W at the Mo position (next to 6 S) in MoSSe [P-3m1] (site fraction 1/12) was studied in GFN1-xTB (tight binding) (remark: doubtful: it relaxed to a cell whose proportions differ from the given one's by over 8%), where its calculated maximum gap around the Fermi energy equals 0.511 eV and its calculated highest occupied to lowest unoccupied eigenvalue gap equals 0.511 eV. Measurements on MoSSe (P3m1) find a band gap of 1.96 eV (film, 1 layer, 13 K, scanning tunnelling spectroscopy).

C6Si5Sn [Cm] was studied in PBEsol, where its calculated maximum gap around the Fermi energy equals 0.815 eV and its calculated highest occupied to lowest unoccupied eigenvalue gap equals 0.815 eV.

A neutral Si vacancy in 3C-SiC [F-43m] (54-atom cell) was studied in WC, where its calculated maximum gap around the Fermi energy equals 0.491 eV and its calculated highest occupied to lowest unoccupied eigenvalue gap equals 0.000 eV. When undoped SiC (3C, F-43m) is measured, the band gap is 2.3 eV (indirect).

B at the Si position (site 2 of 2) in GeO8Si3 [Cmmm] (site fraction 1/6) was studied in PBE (remark: doubtful), where its calculated maximum gap around the Fermi energy equals 3.372 eV.

anti-bixbyite Mg3P2 was studied in PBE, where its calculated maximum gap around the Fermi energy equals 1.603 eV and its calculated highest occupied to lowest unoccupied eigenvalue gap equals 1.603 eV. When Mg3P2 (Ia-3) is measured, the band gap is 1.6 eV (approximate value).

AlInP2 [P-4m2] (ε_biaxial = -1%, strain plane (001)) was studied in r²SCAN, where its calculated maximum gap around the Fermi energy equals 1.779 eV and its calculated highest occupied to lowest unoccupied eigenvalue gap equals 1.779 eV. When Al0.5In0.5P (alloy, F-43m) is measured, the smallest direct gap is 2.69 eV (film, 5 K).

Within HSE06, a neutral S-site vacancy in a sheet of GeSSe (36-site supercell) is found to have a calculated maximum gap around the Fermi energy of 0.506 eV, a calculated highest occupied to lowest unoccupied eigenvalue gap of 0.000 eV, a net μ_spin per cell of 0.000 Bohr magnetons and a largest on-site spin moment of 0.000 Bohr magnetons.

A neutral V vacancy in CoV2O6 [C2/m] (27-atom cell) was studied in PBE (remark: doubtful), where its calculated maximum gap around the Fermi energy equals 0.290 eV.

Within LDA, Ta at the Zr position in t-O2Zr (doped with 25% tantalum) (remark: doubtful: the moment doesn't fit the electron count, so bands are partly filled on this k-mesh) is found to have a calculated maximum gap around the Fermi energy of 3.771 eV and a calculated highest occupied to lowest unoccupied eigenvalue gap of 0.000 eV. As measured, undoped O2Zr (tetragonal, P42/nmc) has a band gap of 5.8 eV.

Within r²SCAN+rVV10, Sb at the Si position in β-N4Si3 (site fraction 1/12) is found to have a calculated maximum gap around the Fermi energy of 2.094 eV and a calculated highest occupied to lowest unoccupied eigenvalue gap of 0.000 eV. Experimentally, undoped N4Si3 (amorphous) has a band gap of 5.0 eV (stoichiometric).

Ge5N8Si [I-4] was studied in r²SCAN, where its calculated maximum gap around the Fermi energy equals 2.788 eV and its calculated highest occupied to lowest unoccupied eigenvalue gap equals 2.788 eV.

Within PBE, Mg at the Cr position in a sheet of Cl3Cr (site fraction 1/8) is found to have a calculated maximum gap around the Fermi energy of 1.637 eV and a calculated highest occupied to lowest unoccupied eigenvalue gap of 0.000 eV.

Within HSE06, 3C-AlN is found to have a calculated maximum gap around the Fermi energy of 4.571 eV and a calculated highest occupied to lowest unoccupied eigenvalue gap of 4.571 eV. Experiment gives it a band gap of 5.34 eV (zincblende).

Within HSE06@PBE, a neutral H vacancy in Mg3NH3 [Pm-3m] (56-atom cell) is found to have a calculated maximum gap around the Fermi energy of 2.011 eV, a calculated highest occupied to lowest unoccupied eigenvalue gap of 1.621 eV and a largest on-site spin moment of 0.019 Bohr magnetons.

Within B3LYP, Cd substituting for Na in NaLaO2 [I41/amd] (1 in 8) is found to have a calculated maximum gap around the Fermi energy of 2.443 eV and a calculated highest occupied to lowest unoccupied eigenvalue gap of 0.000 eV.

AsPSiZn [Cc] was studied in HSE06@PBE, where its calculated maximum gap around the Fermi energy equals 1.796 eV and its calculated highest occupied to lowest unoccupied eigenvalue gap equals 1.796 eV.

C [Ia-3] was studied in HSE06@PBE, where its calculated maximum gap around the Fermi energy equals 3.473 eV and its calculated highest occupied to lowest unoccupied eigenvalue gap equals 3.473 eV. When C (diamond, Fd-3m) is measured, the band gap is 5.6 eV (0 K).

Within HSE06@PBE, Zn at the Mg position in spinel MgO4Rh2 (site fraction 1/4) is found to have a calculated maximum gap around the Fermi energy of 2.620 eV and a calculated highest occupied to lowest unoccupied eigenvalue gap of 2.620 eV.

Within r²SCAN+rVV10, wurtzite CdS is found to have a calculated maximum gap around the Fermi energy of 1.573 eV and a calculated highest occupied to lowest unoccupied eigenvalue gap of 1.573 eV. In the lab, CdS (P63mc) shows a band gap of 2.42 eV (wurtzite, at Γ).

Within PBE+D3, a neutral Se-site vacancy (site 2 of 7) in Ga8SSe7 [P3m1] (48-site supercell) is found to have a calculated maximum gap around the Fermi energy of 0.457 eV and a calculated highest occupied to lowest unoccupied eigenvalue gap of 0.457 eV.

A neutral Al-site vacancy in Al4AsP2Sb [P-42m] (32-site supercell) was studied in PW91, where its calculated maximum gap around the Fermi energy equals 0.378 eV and its calculated highest occupied to lowest unoccupied eigenvalue gap equals 0.000 eV.

Within PBEsol, a neutral Se-site vacancy in Ca4SeTe3 [Pm-3m] (32-site supercell) (remark: doubtful: the moment doesn't fit the electron count, so bands are partly filled on this k-mesh) is found to have a calculated maximum gap around the Fermi energy of 1.339 eV and a calculated highest occupied to lowest unoccupied eigenvalue gap of 0.000 eV.

LiNbO3 [C2/m] was studied in HSE06, where its calculated maximum gap around the Fermi energy equals 5.106 eV and its calculated highest occupied to lowest unoccupied eigenvalue gap equals 5.106 eV. Experimentally, LiNbO3 (trigonal, R3c) has a band gap of 4.2 eV (single crystal).

Within r²SCAN, Ge4Si5Sn [Imm2] is found to have a calculated maximum gap around the Fermi energy of 0.240 eV and a calculated highest occupied to lowest unoccupied eigenvalue gap of 0.240 eV.